- CaGeSe2 (Fd-3m): DD-PBE0 calculated minimum direct band gap 2.273 eV, 50th-percentile optical transition energy 4.387 eV
- Ba$_{2}$Ag$_{2}$O$_{2}$Se (Immm): MACE-MPA-0+D3(BJ) (machine-learned potential) V/N 22 Å3/atom
- TiMo$_{2}$Si$_{3}$C$_{6}$ (P3m1): PET-OMat-S (machine-learned potential) V/N 12 Å3/atom
- Zr4NiPt3Ge4 (Pm): PBEsol reflectance R at λ = 589 nm 50.14 %, index of refraction at 589 nm 3.925, extinction coefficient κ (λ = 589 nm) 2.689, index of refraction at 193 nm 1.950, extinction coefficient κ (λ = 193 nm) 2.286
- CoCr$_{2}$Se$_{4}$ (C2/m), +3% biaxial strain in the (001) plane, other dimensions held: PBEsol calculated band gap 0.0 eV
- CoPt$_{2}$Ni$_{3}$Si$_{6}$ (P4mm): r²SCAN DOS within ~0.4 eV of E$_{F}$ 0.251 states/eV per atom
- C$_{16}$H$_{4}$Cl$_{4}$N$_{4}$ (P-1), at 1 GPa: SCAN+rVV10 calculated minimum direct band gap 1.767 eV
- HfZrTiO$_{6}$ (P3m1): HSEsol calculated band gap 3.4 eV
- Co2Ni (C2/m): SevenNet-0 (machine-learned potential) arithmetic mean of the Voigt and Reuss shear moduli 64.28 GPa, modulus of elasticity (Hill average) 169.8 GPa, Poisson's ratio ν$_{H}$ in the Hill approximation 0.321, polycrystalline P-wave velocity 5.202 km s⁻¹, polycrystalline shear wave velocity 2.671 km s⁻¹, Debye temperature (elastic) 402.4 K
- Cu2ZnGeTe4 (I-4), +1.5% uniaxial strain along [001]: r²SCAN average transverse strain -0.518 %
- P2-type sodium cobalt oxide, +1.5% shear strain between [1-100] and [0001]: MS2 calculated band gap 2.3 eV
- hydrogen chloride (HCl) (Pnma), at 3 GPa: TASK directionally averaged hole effective mass (harmonic mean) 1.437 m_e
- stannite Cu$_{2}$CdSiTe$_{4}$ (I-42m), +1.2% biaxial strain in the (110) plane: PBEsol V/N 28 Å3/atom
- CaZrNb2O8 (I-4m2): HSE06 calculated band gap 4.8 eV
- B$_{5}$N$_{4}$P (I-4m2): MACE-MPA-0 (machine-learned potential) (remark: doubtful: it relaxed to a cell whose proportions differ from the given one's by over 8%) lowest zone-center optical phonon frequency (negative if imaginary) 238.5 1/cm
- CoFeBi$_{2}$O$_{8}$ (Cmmm): r²SCAN reflectance R at λ = 589 nm 30.73 %, index of refraction at 589 nm 2.680, index of refraction at 193 nm 1.545, extinction coefficient κ (λ = 193 nm) 0.973
- InB$_{2}$N$_{3}$ (P6$_{3}$/m): vdW-DF3-opt2 directionally averaged hole effective mass (harmonic mean) 1.665 m_e
- Zn$_{5}$Mn$_{2}$Sb (I4mm): HSE06 (remark: not the ground state) calculated band gap 0.0 eV
- germania (GeO$_{2}$) (I4/m): PBEsol V/N 12 Å3/atom; vs observed: GeO2 (P42/mnm): volume = 9.20 Å³/atom (diffraction)
- Co$_{3}$PdPt$_{2}$ (Amm2), spins alternating (110) planes: HSE06 net magnetic moment μ 0.0 μB/atom
- CoAg (R-3m): PBEsol+DMFT highest long-lived on-site d-electron moment in the paramagnetic (PM) phase 1.472 Bohr magnetons, largest instantaneous d-shell magnetic moment 1.812 Bohr magnetons, effective mass enhancement 5.716
- Fe$_{7}$Sn$_{7}$F$_{34}$ (C2/m): HSE06 (remark: not the ground state) calculated band gap 1.5 eV
- Ba$_{2}$CdN$_{2}$ (I4/mmm), +1% uniaxial strain along [110], other dimensions held: PBEsol (remark: doubtful) directionally averaged hole effective mass (harmonic mean) 0.665 m_e
- Mn$_{5}$B$_{2}$Si (I4/mcm): SevenNet-0 (machine-learned potential) formation energy from the elements -0.4 eV atom⁻¹
- Mg$_{2}$Zn$_{4}$Se$_{4}$TeS (Cm): HSE06 (remark: doubtful: it includes the strain energy of another functional's geometry) formation energy from the elements -1.0 eV atom⁻¹
- AgNiS$_{2}$ (P6$_{3}$/mmc), +0.75% biaxial strain in the (0001) plane: r²SCAN V/N 18 Å3/atom
- zirconium triselenide (ZrSe$_{3}$) (P2$_{1}$/m), +2.25% shear strain between [010] and [100]: rev-vdW-DF2 E$_{strain}$ 0.897 meV atom⁻¹, shear component of the stress tensor 0.526 GPa
- Zr$_{2}$B$_{3}$ (Cmcm), +2% uniaxial strain along [001], other dimensions held: HISS DOS within ~0.2 eV of E$_{F}$ 0.204 states/eV per atom, E$_{strain}$ 7.746 meV atom⁻¹, σ (uniaxial, tension positive) 10.76 GPa
- SnB$_{2}$O$_{3}$F$_{2}$ (P31m): TASK electron band mass 1.31 m_e
- ordered Ba$_{0.5}$Sr$_{1.5}$Pb$_{2}$Bi$_{2}$S (Amm2): r²SCAN (remark: doubtful: the gap is so narrow that the bands may be crossed or inverted) calculated band gap 0.1 eV
- CoMgGe (P4/nmm): PBEsol V/N 15 Å3/atom
- RuCu$_{4}$Al$_{5}$ (C2/m): MACE-MPA-0 (machine-learned potential) formation energy from the elements -0.3 eV atom⁻¹